{"compound": "Ru2IrCo3Ni2", "space_group": "Pmmm, orthorhombic", "method": "PET-OMat-S (machine-learned potential)", "wavenumber of the lowest-lying optical phonon at the Brillouin zone centre (negative if imaginary) [cm-1]": 119.5}
{"compound": "Cr3Si-type Mo3Si", "method": "revTPSS", "volume per atom [Å³/atom]": 14.5, "observed": "volume = 14.64 Å³/atom (diffraction)"}
{"compound": "SeS", "space_group": "P1", "system": "+2% biaxial strain in the (001) plane", "method": "rev-vdW-DF2", "remark": "doubtful: it relaxed to a cell whose proportions differ from the given one's by over 8%", "electron effective mass m* [mₑ]": 0.30}
{"compound": "wolframite InTaO4", "space_group": "P2/c", "system": "-1% biaxial strain in the (001) plane", "method": "GLLB-SC", "computed band-gap energy [eV]": 6.36}
{"compound": "HfNb2Si2C5", "space_group": "R3m, rhombohedral", "system": "-3% biaxial strain in the (0001) plane", "method": "DFT (PBEsol)", "density of states N(E) averaged over approximately E_F ± 0.2 eV [states/eV per atom]": 0.410, "strain energy [meV per atom]": 28.02, "mean in-plane stress σ_∥ (positive = tensile) [GPa]": -12.04}
{"compound": "TaWV2GeSi", "space_group": "Pm, monoclinic", "method": "optB88-vdW", "density of states N(E) averaged over approximately E_F ± 0.4 eV [states/eV per atom]": 0.594}
{"compound": "Sr3Zn3SeTeS4", "space_group": "C2, monoclinic", "method": "DFT (r2SCAN)", "volume per atom [Å³/atom]": 24.6}
{"compound": "ordered CdS0.5Se0.25Te0.25", "space_group": "C2, monoclinic", "method": "PET-MAD-S 1.6+D3(BJ) (machine-learned potential)", "transverse acoustic velocity v_T in polycrystalline form [km/s]": 1.642, "Θ_D (elastic) [K]": 181.7}
{"compound": "Ti2Co5NiAl4", "space_group": "I4/mmm, tetragonal", "system": "+1.5% uniaxial strain along [001]", "method": "DFT (r2SCAN)", "volume per atom [Å³/atom]": 12.0}
{"compound": "MnCo6Ga6", "space_group": "Immm, orthorhombic", "method": "PET-OMat-S (machine-learned potential)", "formation energy per atom [eV/atom]": -0.16}
{"compound": "WSBr4", "space_group": "P-1, triclinic", "system": "at 2 GPa", "method": "HSE06+D3", "computed band-gap energy [eV]": 2.06}
{"compound": "Cs2HfClBr5", "space_group": "I4mm, tetragonal", "method": "DFT (r2SCAN)", "volume per atom [Å³/atom]": 35.9}